DFT results

With PBEsol+SOC, we obtain for Pt3Ni2Au (P4/mmm) (at 10 GPa) a magnetization M of 0.3 Bohr magnetons per atom.

Calculations on MnCo4Cd2In (Pmmm) (in the unit cell of MnCo4Al2In) with AM05 yield a magnetization M of 0.6 Bohr magnetons per atom.

With r2SCAN+rVV10, we obtain for Ca2CoO3 (Immm) a magnetization M of 0.2 Bohr magnetons per atom.

With optPBE-vdW, we obtain for ScMnNiRh (Pmmm) a magnetization M of 1.1 Bohr magnetons per atom.

With r2SCAN+rVV10, we obtain for ScNiF6 (R-3) (external pressure of 3 GPa) a magnetization M of 0.4 Bohr magnetons per atom.

With PBEsol+U, we obtain for SrCrF6 (P312) a magnetization M of 0.2 Bohr magnetons per atom.

Calculations on VPd2Au (Fmmm) with WC yield a magnetization M of 0.0 Bohr magnetons per atom.

With LDA (VWN), we obtain for NaMoTl2F6 (Fm-3m) (+2% (111) biaxial strain) a magnetization M of 0.3 Bohr magnetons per atom.

With HSE06 hybrid DFT, we obtain for CoIrPt4 (C2/m) a magnetization M of 0.8 Bohr magnetons per atom.

With HSEsol, we obtain for inverse Heusler Mn2NiGa (F-43m) a magnetization M of 2.2 Bohr magnetons per atom.

Calculations on Sc2CrS4 (C2/m) with HSE06 hybrid DFT yield a magnetization M of 0.6 Bohr magnetons per atom.

Calculations on InMnGaF6 (P312) (+1.5% (0001) biaxial strain) with r2SCAN+rVV10 yield a magnetization M of 0.6 Bohr magnetons per atom.

With r2SCAN+D3(BJ)+SOC, we obtain for CdI2-type VI2 (P-3m1) a magnetization M of 1.0 Bohr magnetons per atom.

Calculations on CuCrO2 (Cmcm) (under uniaxial strain of +3% in the [100] direction) with B3PW91 yield a magnetization M of 0.0 Bohr magnetons per atom.

Calculations on FeCo2AlC (P4/mmm) (+1% (100) biaxial strain) with HSE06 hybrid DFT yield a magnetization M of 1.0 Bohr magnetons per atom.

Calculations on CaCrMnP2 (I-4m2) (+3% biaxial (100) strain at constant perpendicular cell length) with HSE06 hybrid DFT yield a magnetization M of 1.3 Bohr magnetons per atom.

With DFT (PBEsol), we obtain for CaFeOS (P21) (-1.2% (100) biaxial strain) a magnetization M of 0.0 Bohr magnetons per atom.

Calculations on TaPd2Ni (P4/mmm) (-3.6% biaxial strain in the (001) plane) with HSE06 hybrid DFT yield a magnetization M of 0.3 Bohr magnetons per atom.

With WC, we obtain for L12 FePd3 (+4.5% (110) biaxial strain) a magnetization M of 1.1 Bohr magnetons per atom. In the lab, unstrained FePd3 (Cu3Au type, Pm-3m) shows a saturation moment per atom of 1.09 μB (0 K, ordered state).

With r2SCAN meta-GGA, we obtain for Heusler MnCo2Si (Fm-3m) (+4.5% biaxial strain in the (110) plane) a magnetization M of 1.3 Bohr magnetons per atom. In experiments on unstrained MnCo2Si (L2_1 full Heusler, Fm-3m), the saturation moment per atom is 1.268 μB (4 K, neutron diffraction).

Calculations on La2Mn3CoGe4 (C222) with r2SCAN meta-GGA yield a magnetization M of 1.3 Bohr magnetons per atom.

Calculations on Sr2RuAlO6 (Fm-3m) (+0.5% (001) biaxial strain) with MS1 (remark: not the ground state) yield a magnetization M of 0.3 Bohr magnetons per atom.

Calculations on MoSi5Sn6 (P3m1) with WC yield a magnetization M of 0.2 Bohr magnetons per atom.

Calculations on Hf2ZrVN4 (Pmmm) (in the unit cell of Hf2ZrTiN4) with r2SCAN+D3(BJ) yield a magnetization M of 0.3 Bohr magnetons per atom.

Calculations on Cs2MoOF5 (I4mm) with WC yield a magnetization M of 0.1 Bohr magnetons per atom.

With TM, we obtain for Gd3ScO (Pm-3m) (remark: not the ground state) a magnetization M of 4.4 Bohr magnetons per atom.

Calculations on Mn3Pt (R-3m) with TM yield a magnetization M of 0.6 Bohr magnetons per atom.

With DFT (PBEsol), we obtain for NiPtCu2 (C2/m) a magnetization M of 0.0 Bohr magnetons per atom.

Calculations on KRhF6 (R-3) with PBEsol+SOC yield a magnetization M of 0.2 Bohr magnetons per atom.

With r2SCAN+rVV10+SOC, we obtain for VWS2Te2 (P-6m2) a magnetization M of 0.2 Bohr magnetons per atom.

With r2SCAN meta-GGA, we obtain for CrPdFe2Ni2 (Imm2) (remark: not the ground state; doubtful: two programs disagree under PBEsol) a magnetization M of 1.9 Bohr magnetons per atom.

Calculations on La2Co2GeSi (P4mm) with DFT-LDA yield a magnetization M of 0.1 Bohr magnetons per atom.